Simulation summary

ZnGeN2 [R-3m], +1.2% biaxial strain in the (0001) plane | PET-OMat-S (machine-learned potential) | E(ε) − E(0): 4.168 meV per atom | ⟨σ_∥⟩ (tension positive): 5.522 GPa
cubic elemental barium [Fm3̄m] | DFT (PBE) | average DOS within approximately ±0.4 eV of the Fermi level: 1.754 states/eV per atom | total energy with respect to the body-centered cubic phase: 16.26 meV per atom
yuanjiangite (AuSn) | PW91 | mean atomic volume: 23.9 A^3/atom [experimental value: volume 22.35 Å³/atom (diffraction)]
cubic Cs₄ICl₃ [Im3̄m] | DFT-LDA | harmonic mean of the directional hole effective masses: 0.714 m_e | G_Hill: 12.27 GPa | Young's modulus (Voigt–Reuss–Hill average): 30.89 GPa | highest zone-center phonon frequency of the computed cell: 115.4 1/cm | energy of mixing ΔE_mix (reference states: CsCl and CsI, both in space group Pm3̄m): 47.28 meV per atom | Poisson's ratio from the Hill-averaged bulk and shear moduli: 0.259
rock salt strontium monoselenide [Fm3̄m] | DFT (PBE) | mean atomic volume: 31.5 A^3/atom [experimental value: volume 30.23 Å³/atom (diffraction)]
tetragonal CdHgSe₂ [P4̄m2] | PET-OMAD-S (machine-learned potential) | formation energy per atom: -0.38 eV atom⁻¹
tetragonal LiMg [P4/mmm], 1/1 superlattice | DFT (PBEsol) | average DOS within approximately ±0.4 eV of the Fermi level: 0.409 states/eV per atom | direction-averaged Drude plasma frequency: 7.020 eV | free-carrier plasma energy in the ab plane: 7.001 eV | bare c-axis plasma frequency ω_p,c: 7.059 eV | directionally averaged resistivity–mean free path product: 9.779 10⁻¹⁶ Ω m² | in-plane ρλ product: 9.864 10⁻¹⁶ Ω m²
rock salt scandium monoantimonide [Fm3̄m] | DFT (PBEsol) | mass density: 5.651 g cm⁻³ | mean nearest-neighbor separation: 2.904 angstrom | lattice parameter a: 5.808 angstrom | mean distance d_avg of the 6 nearest atoms from the Sc site: 2.904 angstrom [experimental value: a = 5.859 Å (diffraction)]
orthorhombic TaW₃ [Cmmm] | PET-MAD-S 1.6 (machine-learned potential) | lowest optical phonon frequency at Γ (imaginary shown as negative): 87.28 1/cm
cubic dimagnesium silicate [Fd3̄m], under biaxial strain of -0.8% in the (001) plane | DFT (PBEsol) | calculated direct band gap: 5.021 eV [experimental value: unstrained Mg2SiO4 (forsterite, Pnma): band gap 8.7 eV (300 K, normal-incidence specular reflectance)]
tetragonal LiBGeO₄ [I4̄], under biaxial strain of -0.8% in the (001) plane | DFT (PBEsol) | strain perpendicular to the (001) plane: 0.829 %
cubic Ga₃AlP₄ [P4̄3m] | DFT (PBEsol) (remark: without LO-TO splitting) | maximum zone-center phonon frequency (no LO-TO splitting): 430 1/cm
CsCl-type MgPd [Pm3̄m], (001) biaxial strain, ε_∥ = +2%, ε_⊥ = 0 | DFT (PBEsol) | bulk resistivity × MFP, c direction: 8.703 10⁻¹⁶ Ω m² | ⟨σ_∥⟩ (tension positive): 3.443 GPa
HfSiC2 [P3m1], -0.8% uniaxial strain along [1-100] | DFT (PBEsol) | mean ε_trans: 0.249 %
trigonal GeSi₃ [P3m1] | r2SCAN meta-GGA | mean atomic volume: 20.7 A^3/atom
cubic HfPdPb [F4̄3m] | DFT-LDA | mean atomic volume: 20.9 A^3/atom
antifluorite dilithium sulfide [Fm3̄m], (111) biaxial strain, ε_∥ = +2.4%, ε_⊥ = 0 | GLLB-SC | electron band mass: 0.43 m_e
zinc-blende BP [F-43m], -3% biaxial strain in the (001) plane | DFT (PBEsol) | longitudinal wave velocity of the polycrystalline aggregate: 11.70 km/s | transverse acoustic velocity v_T in polycrystalline form: 7.403 km/s | Θ_D (elastic): 1090 K [experimental value: unstrained BP (F-43m): Debye temperature 950 K (calorimetric, T→0 limit from published cryogenic heat capacities)]
tetragonal IrCuAl₂ [P4/mmm] | DFT-LDA | mean atomic volume: 12.8 A^3/atom
cubic Mo₃TiN₄ [Pm3̄m] | r2SCAN meta-GGA (remark: doubtful) | average DOS within approximately ±0.2 eV of the Fermi level: 0.728 states/eV per atom
YCd [Pm-3m] | DFT-LDA | mean atomic volume: 24.1 A^3/atom [experimental value: volume 25.72 Å³/atom (diffraction)]
Al2NP [P-4m2] | DFT-LDA | lowest optical phonon frequency at Γ (imaginary shown as negative): 214.0 1/cm
trigonal GaBP₂ [P3m1] | r2SCAN meta-GGA | lowest optical phonon frequency at Γ (imaginary shown as negative): 116.0 1/cm
trigonal carborundum [P3m1], +1% [11̄00] uniaxial strain | DFT (PBEsol) | mean ε_trans: -0.137 %
tetragonal MgZn₂O₃ [I4̄m2] | PBE+D3(BJ) | electron band mass: 0.23 m_e
MAX-phase Nb₂CGa | DFT (PBEsol) | formation energy per atom: -0.62 eV atom⁻¹
CdCl2-type cadmium dibromide, +3% [112̄0] uniaxial strain | PBE+D3(BJ) | lowest optical phonon frequency at Γ (imaginary shown as negative): 74.56 1/cm | direction-averaged lattice contribution to the thermal conductivity at 300 K: 1.421 W/(m K) | κ_L perpendicular to c at 300 K: 1.833 W/(m K) | c-axis lattice thermal conductivity at 300 K: 0.598 W/(m K) | directionally averaged lattice thermal conductivity at 300 K without isotope scattering: 1.425 W/(m K)
hexagonal NaAu₂ [P6/mmm] | r2SCAN meta-GGA | ρ(300 K): 4.3 μΩ-cm
nickeline (nickel monoarsenide) | DFT (PBEsol) | lowest optical phonon frequency at Γ (imaginary shown as negative): 115.1 1/cm
Na3As-type trilithium phosphide | PBEsol+D3 | calculated band gap E_g: 0.55 eV
cubic RbAg₃Br₄ [Pm3̄m] | DFT (PBEsol) | mean atomic volume: 26.5 A^3/atom
antiperovskite La3InN [Pm-3m] | PET-OMAD-S (machine-learned potential) | mean atomic volume: 26.5 A^3/atom [experimental value: volume 26.96 Å³/atom (diffraction)]